Task: estimate the r2SCAN result for the (11-20) surface of PbTe (P63/mmc) (9.0 Å film).
Answer: mean nearest-neighbour distance 3.075 Å, slab thickness d between the centres of the outermost atoms 7.037 Å and minimum atomic pair distance r_min 3.062 Å

Task: estimate the SCAN result for Te substituting for S in rock-salt YS (Fm-3m) (1 in 16).
Answer: DOS within ~0.4 eV of EF 0.453 states/eV per atom

Q: What does TM give for Fe₆NiPtN₂ (Fm3̄m)?
A: The ΔEf is -0.10 eV atom⁻¹.

Task: estimate the r2SCAN result for Nb₂CrFe₃ (P6₃/mmc) (remark: doubtful).
Answer: volume 13.8 Å³/atom

Task: estimate the PBEsol result for a neutral Nb vacancy in NbCoNiAl (F-43m) (32-atom cell).
Answer: DOS within ~0.4 eV of EF 0.949 states/eV per atom, spin polarization near the Fermi level -4.69 %, total magnetization of the cell 2.716 μB and largest on-site spin moment 0.431 μB

Task: estimate the HSE06 result for neutral interstitial C in Ir₅Co₄ (I4/mmm) (27-atom cell) (remark: not the ground state).
Answer: total magnetization of the cell 26.38 μB and largest on-site spin moment 2.160 μB

Q: What does r2SCAN+D3(BJ)-ATM give for the (110) surface of CaCuO2 (Cmmm) (8.1 Å film)?
A: The vacuum work function is 5.94 eV.

Task: estimate the vdW-DF result for the (110) surface plane of ScAuAgGa (F4̄3m) (4.6 Å film).
Answer: vacuum work function 3.77 eV

Task: estimate the optPBE-vdW result for Ra2ScWO6 (Fm-3m).
Answer: DOS within ~0.4 eV of EF 0.283 states/eV per atom

Q: What does LDA give for a neutral Ti vacancy (next to 6 N) in Ti3CN2 (P4/nmm) (48-atom cell)?
A: The DOS within ~0.4 eV of EF is 0.319 states/eV per atom.

Q: What does PBEsol give for the (110) surface of Ti2TaMn3 (P4/mmm) (8.4 Å film) (remark: doubtful)?
A: The calculated bandgap energy is 0.00 eV.

Task: estimate the r2SCAN result for neutral interstitial Li in ScInAl₂N₄ (P3m1) (32-atom cell).
Answer: largest host-atom relaxation distance 0.106 Å

Task: estimate the MACE-MPA-0 (machine-learned potential) result for Cd₆Zn₄Se₂Te₅S₃ (Pm).
Answer: GH 15.90 GPa, Hill-averaged Young's modulus 42.29 GPa, ω_max(Γ) of the simulation cell 265.3 cm-1, E_mix (ref. Cd₃Zn₂SeTe₄ and Cd₃Zn₂SeS₄, both R3m) 27.64 meV/atom, Poisson's ratio (Voigt–Reuss–Hill average) 0.330 and polycrystalline longitudinal sound velocity 3.476 km s⁻¹

Task: estimate the EV93 result for a (101̄0)-cut slab of Mn₂AlO₆ (about 8 Å thick (on the ordered crystal's own axes)).
Answer: vacuum work function 5.54 eV

Task: estimate the SevenNet-0 (machine-learned potential) result for Fe₆GeGa (P6̄m2).
Answer: compression modulus 112 GPa

Task: estimate the PBEsol result for the (100) surface plane of rhodium sesquioxide(II) (10.8 Å film).
Answer: E_vac − E_VBM 4.67 eV

Q: What does TM give for Sr₂Cu₄GaSn₃ (P4̄m2)?
A: The DOS within ~0.4 eV of EF is 0.431 states/eV per atom.

As measured, LaVO4 (P21/c) has b = 7.276, c = 6.724 Å (monoclinic monazite, 300 K, P21/n setting, powder XRD, on the paper's own axes).
Q: What does HSE06 give for monoclinic lanthanum vanadate?
A: The lattice parameter a is 6.711 Å, the unit-cell parameter b is 7.284 Å, the unit-cell parameter c is 8.393 Å and the interaxial angle β in the conventional cell is 125.6 °.

Task: estimate the MACE-MPA-0 (machine-learned potential) result for a neutral Ga-on-In antisite (site 2 of 2) in In2Ga3N5 (Cm) (30-atom cell, from the pure elements).
Answer: formation energy -1.50 eV

Q: What does PBEsol give for substitutional Hg on the Al site in A15 V₃Al (1 in 8)?
A: The substitutional energy is 0.80 eV.

Task: estimate the PBEsol result for substitutional Ga on the Zn site (site 1 of 2) in MgZn₄ (C2/m) (1 in 24).
Answer: substitutional energy -0.13 eV

Q: What does PBEsol give for a neutral Hf-on-Ti antisite in Hf₃Ti₃Ge₂Si (P31m) (27-atom cell, from the pure elements)?
A: The formation energy is 0.40 eV.

Q: What does SCAN give for MgZr₃ (Pmmn)?
A: The DOS within ~0.4 eV of EF is 1.039 states/eV per atom.

Task: estimate the revTPSS result for K3NaAu2Bi2 (Pm) (remark: doubtful: it includes the strain energy of another functional's geometry).
Answer: ΔEf -0.33 eV atom⁻¹

Q: What does HSE12s give for a neutral Sc-on-In antisite (site 3 of 3) in Sc3In5 (Cmmm) (32-atom cell)?
A: The DOS within ~0.4 eV of EF is 0.513 states/eV per atom.

Q: What does HSE06 give for a neutral La-on-Ir antisite in LaCoIrGe₂ (I4̄m2) (25-atom cell, from the pure elements) (remark: doubtful: it includes the strain energy of another functional's geometry)?
A: The formation energy is 4.12 eV.

Q: What does rev-vdW-DF2 give for HfZr4SSe9 (Cm) (remark: doubtful: the gap is so narrow that the bands may be inverted)?
A: The mh* (harmonic average over directions) is 0.549 m_0.

Q: What does MACE-MPA-0 (machine-learned potential) give for FeSN (Pmn21)?
A: The volume is 10.2 Å³/atom.

Q: What does r2SCAN+D3(BJ) give for a sheet of AgBSe2?
A: The calculated largest eigenvalue gap in the neighborhood of the Fermi level is 1.849 eV and the calculated HOMO-LUMO energy gap ΔEHL is 1.849 eV.

Q: What does PBEsol give for Hf₂TiAl₃ (P6₃/mmc)?
A: The elastic stiffness constant C33 is 203.8 GPa, the elastic stiffness constant C44 is 69.28 GPa, the Poisson's ratio (Voigt–Reuss–Hill average) is 0.249, the polycrystalline longitudinal sound velocity is 5.338 km s⁻¹, the S-wave velocity of the polycrystalline material is 3.085 km s⁻¹ and the Debye temperature ΘD from the average sound velocity is 391.7 K.

Q: What does N12-SX give for substitutional Sb on the Bi site (site 1 of 2) in a sheet of SnGeBi₄Te₈ (25% Sb)?
A: The CBM depth below vacuum is 3.95 eV.

Q: What does HSE06 give for RbKMoCl₄Br₂ (C2)?
A: The density is 3.112 g/cm^3, the mean nearest-neighbour distance is 2.667 Å, the lattice parameter a is 10.08 Å, the unit-cell parameter b is 10.15 Å, the unit-cell parameter c is 7.437 Å and the interaxial angle β in the conventional cell is 132.9 °.